Sr2B5O9(OH)·H2O (P1): calculated and measured properties

Volume
- expt.: 9.97 Å³/atom (296 K, diffraction)
- calculated, r2SCAN: 9.99 Å³/atom